Calculated properties

AgBiP2S6 (space group #2) was studied in PBE (remark: it relaxed far from the starting structure), where its E_form equals -0.27 eV/atom.
Ag5CsTe3 (space group #136) was studied in HSE06, corrected for spin-orbit coupling, where its calculated E_g^dir equals 0.57 eV.
Within r2SCAN+rVV10, Ba2GaTe5Y (space group #36) is found to have an E_form of -1.55 eV/atom.
Within PBE0, calcium metagermanate perovskite (space group #62) is found to have a calculated electronic band gap of 4.65 eV.
Within revPBE, Ba2YInTe5 (space group Cmc21) is found to have an E_form of -1.33 eV/atom.
Within HSE06, lanthanum copper oxyselenide (space group #129) (r²SCAN-relaxed geometry) is found to have a calculated electronic band gap of 2.72 eV. Experimentally, it has a band gap of 2.8 eV (direct).
Within PBEsol, Y2Mo4O15 (space group P21/c) is found to have a cell parameter a of 6.765 Å, a unit-cell parameter b of 9.594 Å, a lattice parameter c of 10.594 Å and an angle between the a and c axes of 105.15 °. Experimentally, it has a = 6.811, b = 9.583, c = 10.512 Å (monoclinic, single crystal, 293 K, single-crystal X-ray diffraction, on the paper's own axes).
Within revTPSS, MoO7SeZn2 (space group #4) is found to have a cell parameter a of 5.210 Å, a unit-cell parameter b of 8.506 Å, a lattice parameter c of 7.086 Å and an angle between the a and c axes of 98.31 °.